(110)-oriented CrMnAl2 surface (space group #99), d_slab = 6.1 Å
functional: r2SCAN+rVV10
D(E) averaged from about 0.2 eV below to about 0.2 eV above E_F: 0.324 states/eV per atom

Cd2Sn4Zn2O7N (space group #1), far configuration
functional: r2SCAN+D3(BJ)
shortest N···N pair distance d_min: 3.985 angstrom

MgSc2Ir, (110)-oriented film, ca. 9 Å thick, in the ordered crystal's own setting, outermost Ir sites occupied by Co
functional: HISS
D(E) averaged from about 0.2 eV below to about 0.2 eV above E_F: 0.644 states/eV per atom

SiSn (space group #10), Si_{Sn}^{0} (next to 4 Sn), supercell of 24 atoms, under tin-rich conditions
functional: HSE
remark: doubtful: it includes the strain energy of another functional's geometry
defect formation enthalpy ΔH_f: -0.61 eV

pyrochlore Gd2Sn2O7, Cl_{O} (next to 4 Gd), site fraction 1/28
functional: r²SCAN
remark: doubtful
total magnetic moment per cell: 55.78 μB
maximum local spin moment: 6.900 μB

(10-11)-oriented Cr8Ru5 surface (space group #166), d_slab = 7.9 Å
functional: HSE
remark: doubtful: it includes the strain energy of another functional's geometry
surface energy γ: 3.11 J m⁻²

TbIr3B2 (space group #191), C_{B}, site fraction 1/12
functional: r²SCAN
remark: doubtful: it includes the strain energy of another functional's geometry
substitutional energy: 2.39 eV

D019 WIr3 (space group #194)
functional: optB86b-vdW
D(E) averaged from about 0.4 eV below to about 0.4 eV above E_F: 0.572 states/eV per atom

(001)-oriented Sc2SiSe surface (space group #63), d_slab = 3.7 Å
functional: LDA
remark: doubtful: it includes the strain energy of another functional's geometry
surface energy γ: 1.46 J m⁻²

In2GaAl2N5 (space group #22)
functional: HSE
mean atomic volume: 12.4 Å³ per atom

Hf5C4N (space group #12)
functional: GGA-PBEsol
mean atomic volume: 12.1 Å³ per atom

(110)-oriented Ni2Zr2Ge3 surface (space group #63), d_slab = 7.6 Å
functional: HSE
computed energy gap: 0.00 eV

chalcopyrite AgGaS2 (space group #122), Pb_{Ga}, site fraction 1/16
functional: HSE
computed widest DOS gap near the Fermi level E_F: 0.691 eV
computed HOMO-LUMO gap: 0.576 eV
total magnetic moment per cell: 1 μB
maximum local spin moment: 0.144 μB
experiment: undoped AgGaS2 (I-42d): band gap = 2.73 eV

MgAu7Al2 (space group I4/mmm), (110) surface, 8.5 Å film
functional: HSEsol
D(E) averaged from about 0.2 eV below to about 0.2 eV above E_F: 0.245 states/eV per atom

BaPt2Zn4, (100)-oriented film, ca. 8 Å thick, in the ordered crystal's own setting, outermost Zn sites occupied by Ga
functional: HSEsol
work function: 3.92 eV

B2 VRu (space group Pm-3m), Y substituting for V, 1 in 16
functional: HSE
remark: doubtful
D(E) averaged from about 0.4 eV below to about 0.4 eV above E_F: 0.889 states/eV per atom

AcOH (space group #216), S_{O}, site fraction 1/8
functional: HSE
computed widest DOS gap near the Fermi level E_F: 4.398 eV
computed HOMO-LUMO gap: 4.398 eV

(10-10)-oriented Ni6Zn2Ge surface (space group #189), d_slab = 11.7 Å
functional: HSE
D(E) averaged from about 0.2 eV below to about 0.2 eV above E_F: 0.484 states/eV per atom

(110)-oriented Ta3Ru surface (space group #225), d_slab = 6.8 Å
functional: HSE
remark: doubtful: it includes the strain energy of another functional's geometry
surface energy γ: 2.89 J m⁻²

TiTaNbMn3 (space group #139)
functional: GGA-PBEsol
ρ_calc: 9.990 g cm⁻³
mean distance to the closest neighbouring atom: 2.591 angstrom
length of lattice vector a: 4.244 angstrom
c lattice constant: 17.96 angstrom
Nb–neighbour distance averaged over the 8 closest atoms: 2.602 angstrom
Ta–neighbour distance averaged over the 8 closest atoms: 2.602 angstrom

InGa7P2As6 (space group Cmm2), neutral As-on-Ga antisite (site 1 of 5), 32-atom cell, from the pure elements
functional: HSE
remark: doubtful: it includes the strain energy of another functional's geometry
defect formation enthalpy ΔH_f: 2.61 eV

(101)-oriented YGeS surface (space group #129), d_slab = 10.3 Å
functional: r²SCAN
work function: 4.33 eV

Rb2GeClIBr2 (space group #71)
functional: PBEsol+D3(BJ)
harmonic average of the effective mass of holes over crystal directions: 0.084 m₀

Sr3Ga3Al2 (space group #11), V_{Al}^{0}, 32-atom supercell
functional: GGA-PBEsol
D(E) averaged from about 0.4 eV below to about 0.4 eV above E_F: 0.478 states/eV per atom

Ag4CuAl3 (space group P2/m), (110) surface, 7.4 Å film
functional: r²SCAN
D(E) averaged from about 0.2 eV below to about 0.2 eV above E_F: 0.325 states/eV per atom

Ba3Ti2SnO9 (space group #164), V_{Ba}^{0} (site 2 of 2), 30-atom host supercell, chemical potentials taken from the elemental phases
functional: GGA-PBEsol
defect formation enthalpy ΔH_f: 9.19 eV

AuAl7 (space group #225), Ge_{Al} (next to 12 Al), site fraction 1/56
functional: AM05
remark: doubtful: it includes the strain energy of another functional's geometry
substitutional energy: 0.25 eV

(100)-oriented Sr2Ag2In surface (space group #15), d_slab = 20.5 Å
functional: TM
remark: doubtful: it includes the strain energy of another functional's geometry
surface energy γ: 0.72 J m⁻²

Na9TaV2Te12 (space group #156)
functional: LDA
remark: doubtful: it includes the strain energy of another functional's geometry
excess enthalpy over a mechanical mixture of I-43m Na3VTe4 and I-43m Na3TaTe4: 1.085 meV atom⁻¹

3C-SiC (space group #216), Cd_{Si}, site fraction 1/27
functional: PBEsol+D3(BJ)
remark: doubtful: it includes the strain energy of another functional's geometry
substitutional energy: 5.88 eV

UOs2Si2 (space group #69), Sb_{Si}, site fraction 1/16
functional: GGA-PBEsol
D(E) averaged from about 0.4 eV below to about 0.4 eV above E_F: 1.232 states/eV per atom
total magnetic moment per cell: 0.021 μB
maximum local spin moment: 1.569 μB

perovskite ScCrO3
functional: r²SCAN
remark: not the ground state
length of lattice vector a: 5.359 angstrom
lattice constant b: 7.400 angstrom
c lattice constant: 5.019 angstrom
experiment: a = 5.361, b = 7.385, c = 5.03 Å (1.5 K, neutron powder diffraction, on the paper's own axes)